Simulation summary

WSSe (P-6m2) | r²SCAN | me*: 0.44 m₀
fluorite-type TiH2 | r²SCAN | DOS near EF (about ±0.2 eV): 0.549 states/eV per atom | average Fermi velocity: 1.989 10⁵ m/s
Sn2Pb2S2TeSe (Pmm2), (001) biaxial strain, ε = +2% | PET-MAD-S 1.6 (machine-learned potential) | E_strained − E_unstrained: 5.266 meV per atom | average in-plane stress (σxx + σyy)/2 (tensile > 0): 1.374 GPa
intermetallic Th2Sn3Bi3 (R-3m), +1.5% axial strain in the [0001] direction | r²SCAN | cell volume per atom: 28.8 Å^3/atom
MnLa4OS6 (P63mc) | PBE (remark: not the ground state) | formation enthalpy: -2.13 eV atom⁻¹
V2WMoSe8 (P-6m2) | PBE | magnetic moment per atom: 0.15 μB per atom
calcium lanthanum cobalt oxide CaLaCoO4 (P212121) | r²SCAN | magnetic moment per atom: 0.29 μB per atom
NbCo2Al (P4/mmm) | LDA | lowest zone-center optical phonon frequency (negative if imaginary): 171.1 cm^-1
PrMn3C2 (P6/mmm) | LDA | magnetic moment per atom: 0.00 μB per atom
SnPt2S6, sheet | PBE | cell parameter a: 6.247 Å | nearest-neighbor distance averaged over all atoms: 2.426 Å | z_max − z_min of the atomic positions: 2.630 Å
ScIn3C3 (P63/mmc) | PBE | second-order elastic constant C33: 158.8 GPa | second-order elastic constant C44: 66.32 GPa
lanthanum boride LaB6 (Pm-3m) | PBEsol | cell volume per atom: 10.1 Å^3/atom; vs observed: volume 10.26 Å³/atom (diffraction)